crystal	symmetry	system	theory	result	experiment
NbTiCN	R3m, #160	-	SevenNet-l3i5 (machine-learned potential)	atomic volume 10.7 Å³ per atom	-
γ-HAlO2	Cmc2_1, #36	(010) plane strained biaxially by -0.8%	DFT (LDA)	atomic volume 7.4 Å³ per atom	unstrained HAlO2 (Cmc21): volume 8.16 Å³/atom (diffraction)
CoFe3	P4/mmm	-1.5% biaxial strain in the (001) plane	DFT-PBEsol	atomic volume 10.9 Å³ per atom	-
CuAgCo2	P-6m2, #187	-	EAM (force field)	softest optical mode frequency at q = 0 (negative if unstable) 67.27 cm⁻¹	-
Mn4O3S3	R32, #155	(0001)-plane biaxial strain: +3%, cell clamped out of plane	DFT (r2SCAN)	magnetization M 0.00 μB per atom	-
zinc-blende InAs	F-43m	+1% uniaxial strain along [111]	GFN1-xTB (tight binding)	atomic volume 28.2 Å³ per atom	unstrained InAs (F-43m): volume 27.79 Å³/atom (diffraction)
Sb2Se2Te	R-3m, #166	(0001) plane strained biaxially by +2%	PBE+D3(BJ)	unit cell dimension a 4.191 Å; unit-cell parameter c 27.95 Å; volumetric mass density 6.199 g/cc; mean nearest-neighbour distance 2.899 Å; shortest Sb nearest-neighbour distance 2.836 Å; longest Sb–X distance (X = first-shell neighbor) 3.149 Å	unstrained Sb2Se2Te (tetradymite type, R-3m): a = 4.115 Å
Co4Rh	I4/mmm, #139	-	MACE-MPA-0 (machine-learned potential)	bulk modulus B0 211 GPa	-
Al2CuLi	Fm-3m, #225	-	WC	softest optical mode frequency at q = 0 (negative if unstable) 181.8 cm⁻¹	-
In4AsP3	Cc, #9	-	GFN1-xTB (tight binding)	bulk modulus B0 64 GPa	-
Heusler GaMnCo2	Fm-3m, #225	-	DFT-PBEsol	volumetric mass density 8.904 g/cc; mean nearest-neighbour distance 2.449 Å; unit cell dimension a 5.656 Å; mean bond length between the Co site and its 8 nearest neighbours 2.449 Å	a = 5.767 Å (Heusler)
Pt8GeSi7	Pm, #6	(100) plane strained biaxially by +3%	DFT-PBEsol	unit cell dimension a 5.454 Å; b 7.456 Å; unit-cell parameter c 6.112 Å; volumetric mass density 12.22 g/cc; mean nearest-neighbour distance 2.426 Å; shortest Pt nearest-neighbour distance 2.406 Å	-